A molybdenum substitutional on tantalum (Mo_{Ta}) in TaV4Cr (F-43m) (1/4 substitution) was studied in GGA-PBEsol, where its density of states within about 0.4 eV of the Fermi level equals 0.758 states/eV per atom.

Within GGA-PBE, WAl12 (Im-3) is found to have a density of states within about 0.4 eV of the Fermi level of 0.315 states/eV per atom.

Within GGA-PBE, Li2MgAg4Zn (C2/m) is found to have a lattice constant a of 7.875 Å, a lattice constant b of 4.547 Å, a lattice constant c of 7.882 Å, a density of 6.678 g/cm³, a mean distance to the nearest neighbour of 2.732 Å and a mean distance from Zn to its 8 nearest neighbours of 2.751 Å.

A neutral lead-on-tin antisite (PbSn) in BaPbSn2O6 (Amm2) (30-atom supercell, elemental reference states) was studied in revPBE+D3(BJ) (remark: doubtful: it includes the strain energy of another functional's geometry), where its formation energy equals 3.1 eV.

Within r²SCAN, a neutral titanium interstitial (Ti_{i}) in D88 pentatitanium trisilicide (32-atom simulation cell) (remark: doubtful: the result may have an error that comes from the set-up or the analysis) is found to have a largest shift of a host atom of 1.796 Å.

HfTiO4 (hafnium titanate) (Pmmm) was studied in GGA-PBE, where its volume equals 12 Å³ per atom.

A (0001) film of Ti (titanium) (roughly 9 Å in thickness, outermost Ti sites occupied by Nb) was studied in GGA-PBEsol, where its mean distance to the nearest neighbour equals 2.877 Å, its height between the outermost atoms equals 7.058 Å and its distance from a replaced site to the nearest atom of the rest of the film equals 2.905 Å.

Hf2TiNiSi4 (Pm) was studied in GGA-PBEsol, where its volume equals 15 Å³ per atom.

antiperovskite Fe3PdN was studied in GGA-PBE, where its density of states within about 0.4 eV of the Fermi level equals 0.906 states/eV per atom, its spin polarisation near the Fermi level equals -63.06 % and its largest spin moment on one atom equals 2.615 μB.

The (001) surface plane of ZnSiO3 (zinc metasilicate) (C2/m) (22.1 Å thick film) was studied in MACE-MPA-0 (machine-learned potential), where its surface energy equals 0.7 J/m².

A neutral Te vacancy (site 3 of 6) in a sheet of ScBiSb2Te6 (20-atom cell) was studied in GGA-PBE (remark: doubtful), where its electron affinity equals 4.4 eV.

Zr5C2N3 (R-3m) was studied in r²SCAN, where its formation energy equals -1.7 eV per atom.

Measurements on InSe (rhombohedral gamma, R3m) find a band gap of 1.34 eV (few layers, 12 nm, photoluminescence). A sheet of γ-indium(II) selenide (R3m) (3-layer slab) was studied in PBE0@PBE, where its calculated band gap equals 1.9 eV.

Within r²SCAN, Si substituting for Al (next to 6 Ni) in PtNi2CuAl6 (P3m1) (1 in 18) is found to have a substitution energy of 0.5 eV.

Within PBE+D3(BJ), a sheet of MoReS4 (Pmmn) (1 layer) is found to have a formation energy of -0.6 eV per atom.

Within revPBE, a sheet of TaTe2 (tantalum(IV) telluride) is found to have a work function of 4.8 eV.

Within SevenNet-0+D3(BJ) (machine-learned potential), ZnTlGaO4 (R3m) is found to have an elastic constant C44 of 43.96 GPa.

MnZnS2 (Cm) was studied in GGA-PBE, where its lattice constant a equals 6.626 Å, its lattice constant b equals 3.880 Å and its lattice constant c equals 6.772 Å.

When ZnS (zincblende, F-43m) is measured, the band gap is 3.54 eV (300 K, direct). Within HSE06@PBE, 9R-zinc monosulfide (R3m) is found to have a calculated widest gap near the Fermi level of 3.193 eV and a calculated gap between filled and empty levels of 3.193 eV.

The (001) surface plane of Li4NH (lithium nitride hydride) (I4_1/a) (4.9 Å thick film) was studied in HSE06@PBE, where its ionization energy equals 3.3 eV.

Within PBE+D3(BJ), W3S5Te (Cm) is found to have a lattice constant a of 5.548 Å, a lattice constant b of 9.605 Å, a lattice constant c of 6.547 Å, a density of 8.313 g/cm³, a mean distance to the nearest neighbour of 2.441 Å and a β of the conventional cell of 106.0 °.

A neutral magnesium interstitial (Mg_{i}) in Mg2SSe (R-3m) (28-atom supercell, elemental reference states) was studied in GGA-PBE, where its formation energy equals 4.0 eV.

A neutral arsenic-on-sulfur antisite (AsS) (site 4 of 4) in aktashite (Cu6Hg3As4S12) (25-atom supercell, elemental reference states) was studied in r²SCAN (remark: doubtful: it includes the strain energy of another functional's geometry), where its formation energy equals 1.0 eV.

A neutral rhodium vacancy (VRh) in Rh2Bi (Fm-3m) (24-atom simulation cell) was studied in r²SCAN, where its mean outward shift of the defect site's first shell of neighbours equals -0.079 Å and its largest shift of a host atom equals 0.079 Å.

Within GGA-PBEsol, the (11-20) surface of wurtzite MgSe (P63mc) (6.3 Å film) is found to have a surface energy of 0.5 J/m².

Within PBE+D3(BJ), a neutral aluminum vacancy (VAl) in a sheet of MgAl2H8 (magnesium aluminium hydride) (44-atom simulation cell) is found to have a net spin moment of the cell of 3 μB and a largest spin moment on one atom of 0.372 μB.

Within WC, the (100) surface plane of WMoSi4 (Cmmm) (9.0 Å thick film) is found to have a work function of 4.4 eV.

A neutral zirconium vacancy (VZr) in TiP-type zirconium monoarsenide (P6_3/mmc) (32-atom simulation cell) was studied in r²SCAN, where its mean outward shift of the defect site's first shell of neighbours equals -0.055 Å and its largest shift of a host atom equals 0.104 Å.

Within GGA-PBEsol, a magnesium substitutional on aluminum (MgAl) (next to 4 P) in Al4P3As (Amm2) (1-in-16 doping, with -1.2% equibiaxial strain parallel to (001)) (remark: doubtful: it includes the strain energy of another functional's geometry) is found to have a substitution energy of 1.1 eV.

Within GFN1-xTB (tight binding), Al2PAs (P3m1) is found to have a volume of 21 Å³ per atom.

Experimentally, AgGaSe2 (I-42d) has a band gap of 1.79 eV. chalcopyrite silver selenogallate (I-42d) was studied in r²SCAN, where its calculated band gap equals 0.7 eV.

Within GGA-PBE, In3Ga3P2As4 (C222) is found to have a formation energy of -0.3 eV per atom.